Calculated properties

crystal & space group & method & volume [Å³/atom] & observed \\
\hline
Cl2 Pd1 & Cccm, no. 66 & r²SCAN+rVV10 & 22.0 & Cl2 Pd1 (Pnnm): volume = 23.33 Å³/atom (diffraction) \\